Calculated properties

MnFeCo2 [Imm2] | DFT (PBEsol) | total magnetic moment per atom 2.16 Bohr magnetons per atom
B20 MnSi | DFT (LDA) | total magnetic moment per atom 0.48 Bohr magnetons per atom; vs experiment: saturation moment per atom = 0.2 μB (cubic B20, single crystal, SQUID magnetometry)